Calculated properties

r²SCAN+U+rVV10 run on SrMoO3 [P21/m] finished: density = 6.04 g/cm³, energy above competing phases = -51 meV/atom; vs experimental value: SrMoO3 (perovskite, Pm-3m): density 6.12 g/cm³ (from unit-cell volume)
r2SCAN meta-GGA run on orthorhombic Fe3Pd2Pt [Pmmm] finished: formation energy = -0.2 eV per atom
r2SCAN meta-GGA run on Rb2NaP [P63/mmc] finished: electronic permittivity by r2SCAN = 5.87
r2SCAN meta-GGA run on tetragonal TiTaNb [I4mm] finished: formation energy = 0.1 eV per atom
r²SCAN+U+rVV10 run on hexagonal BaFeAlO4 [P63] finished: largest atomic moment = 3.75 μB, magnetisation = 0.00 T, lead of parallel spins over the best other order = -5 meV per magnetic atom
r²SCAN+rVV10 run on orthorhombic CoICl [Pna21] finished: density = 4.09 g/cm³, energy above competing phases = 41 meV/atom, cohesive energy = 3.20 eV/atom
r²SCAN+rVV10 run on Mn2FeCl7 [P-1] finished: splitting of the conduction edge between the spins = 0.00 eV
r²SCAN+rVV10 run on Li3CuS2 [Pn-3m] finished: volume = 14 Å³ per atom
r2SCAN meta-GGA run on ZrGe2 [Cmcm] finished: bulk modulus = 117 GPa
r²SCAN+rVV10 run on orthorhombic Rb3AuGe4 [Pmmn] finished: density = 4.78 g/cm³, energy above competing phases = -34 meV/atom, cohesive energy = 3.12 eV/atom
HSEsol run on vacancy-ordered double perovskite Rb2PtCl6 finished: volume = 27 Å³ per atom; vs experimental value: volume 26.82 Å³/atom (diffraction)
r²SCAN+rVV10 run on Ti2Te3I [P-3m1] finished: volume = 29 Å³ per atom
r2SCAN meta-GGA run on monoclinic Ca2CoGe2 [C2/m] finished: volume = 21 Å³ per atom
r²SCAN+D3 run on monoclinic Na2HfSe3 [C2/m] finished: volume = 23 Å³ per atom
r²SCAN+rVV10 run on monoclinic KNaV2N4 [P21/m] finished: volume = 13 Å³ per atom
rev-vdW-DF2 run on trigonal Tl2GeBr6 [P-3m1] finished: volume = 31 Å³ per atom
r2SCAN meta-GGA run on wurtzite-stannite Cu2ZnGeS4 [Pmn21] finished: formation energy = -0.6 eV per atom
r2SCAN meta-GGA run on LaBe3As3 [P-31m] finished: energy above competing phases = 27 meV/atom
r2SCAN meta-GGA run on tetragonal LiGdCd2 [P4/mmm] finished: density = 6.68 g/cm³, energy above competing phases = 99 meV/atom, cohesive energy = 2.15 eV/atom, states at Fermi level = 0.65 per eV per atom
HSE06 hybrid DFT run on orthorhombic BaSiO2(OH)2 [Fdd2] finished: theoretical least direct gap = 6.75 eV
r²SCAN+rVV10 run on cubic Tl2ZrF6 [Fm-3m] finished: volume = 18 Å³ per atom
r2SCAN meta-GGA run on hexagonal NaRh6SiP3 [P-6m2] finished: density = 8.28 g/cm³, cohesive energy = 5.23 eV/atom, states at Fermi level = 0.40 per eV per atom
DFT (PBE) run on orthorhombic Cs2NaAlBi2 [Ibam] finished: magnetic moment = 0.0 μB per atom
rev-vdW-DF2 run on CdI2-type GeI2 [P-3m1] finished: density = 5.06 g/cm³, energy above competing phases = -135 meV/atom
DFT (PBE) run on orthorhombic LiSbS2 [Pnma] finished: magnetic moment = 0.0 μB per atom
r2SCAN meta-GGA run on cubic NiMnO3 [Im-3] finished: volume = 9 Å³ per atom
DFT (PBE) run on tetragonal Ce2OsIr3Si4 [P-4m2] finished: magnetic moment = 0.1 μB per atom
r²SCAN+U run on triclinic MnCr2O8 [P-1] finished: volume = 14 Å³ per atom
DFT (PBE) run on cubic ThNiSn [F-43m] finished: magnetic moment = 0.0 μB per atom
vdW-DF3-opt2 run on trigonal Mg5O4F2 [P-3m1] finished: theoretical excess of a free layer's least direct gap over its band gap = 0.00 eV, depth of a free layer's highest filled level below the vacuum's = 7.87 eV, step in the vacuum level across a free layer = 0.00 eV, theoretical excess of a free layer's band gap over the crystal's = 0.11 eV, net moment of a free layer = 0 μB per nm²
r2SCAN meta-GGA run on CaAuF7 [Imma] finished: density = 3.90 g/cm³, energy above competing phases = 12 meV/atom, cohesive energy = 3.36 eV/atom
r2SCAN meta-GGA run on monoclinic La2TcO5 [C2/c] finished: magnetic moment = 0.0 μB per atom